Computed values

formula & space group & case & method & remark & calculated band gap [eV] & measured \\
\hline
In6WO12 & R-3 & -1.5% biaxial strain in the (0001) plane & B3LYP & - & 4.1 & - \\
ScIn$_{2}$N$_{3}$ & No. 164 & under biaxial strain of -1.5% in the (0001) plane, other dimensions fixed & QSGW & - & 2.6 & - \\
GaAlSeS & No. 156 & under biaxial strain of -3% in the (0001) plane, other dimensions fixed & HSE06+D3(BJ) & - & 2.0 & - \\
BiCrF$_{6}$ & No. 148 & - & PBEsol+U & - & 3.0 & - \\
alpha-molybdenum ditelluride & - & ε_[0001] = +2%, uniaxial & HSE06 & - & 1.3 & unstrained MoTe2 (P63/mmc): band gap 0.94 eV (room-temperature photoluminescence) \\
HgZnSe$_{2}$ & No. 160 & - & HSE12s & - & 0.7 & - \\
Zn$_{2}$GaBiO$_{6}$ & No. 146 & - & AM05 & - & 0.3 & - \\
LaCu2AsP & I4mm & on the lattice of LaRu2AsP & PBEsol & - & 0.0 & - \\
lanthanum tantalate & No. 125 & - & HISS & - & 6.7 & - \\
Ni$_{2}$PdSn & No. 63 & using the Ni$_{2}$AuSn cell parameters & HISS & - & 0.0 & - \\
Y$_{2}$CuAgSe$_{4}$ & No. 8 & - & GW (G0W0@r2SCAN) & - & 2.3 & - \\
stannite Cu$_{2}$HgSnSe$_{4}$ & - & ε_[110] = +1%, uniaxial & r2SCAN+D3(BJ)-ATM+SOC & - & 0.0 & unstrained Cu2HgSnSe4 (tetragonal, I-42m): band gap 0.17 eV \\
InMnGaF6 & P312 & -1.5% biaxial strain in the (0001) plane & HSE06 & doubtful: two programs disagree under PBEsol & 4.5 & - \\
cinnabar-type mercuric selenide & - & - & sX-LDA & - & 1.3 & HgSe (F-43m): band gap 0.0 eV (zero-gap material) \\
titanium orthosilicate & No. 30 & - & PBEsol & - & 2.3 & - \\
Ti2HfCN2 & Imm2 & - & HSE06 & - & 0.0 & - \\
HfZrTiN$_{3}$ & No. 164 & - & WC & - & 0.0 & - \\
BaSi3In & Fmm2 & - & HSE06 & - & 0.0 & - \\
Ta2ZrMoC4 & Pmmm & - & HSE06 & - & 0.0 & - \\
Hf4CN3 & Amm2 & - & r2SCAN & - & 0.0 & - \\
silicon carbide & No. 187 & ε_[11$\bar{2}$0] = +0.5%, uniaxial & LDA & - & 1.5 & unstrained SiC (4H, P63mc): band gap 3.26 eV (below 5 K) \\
BaMgSiSn$_{2}$ & No. 119 & using the BaMgGaSn$_{2}$ cell parameters & PBEsol & - & 0.0 & - \\
W$_{3}$In & No. 223 & - & HSE12s & - & 0.0 & - \\
Sc2Hf2O7 & C2/m & - & HSE06 & - & 6.1 & - \\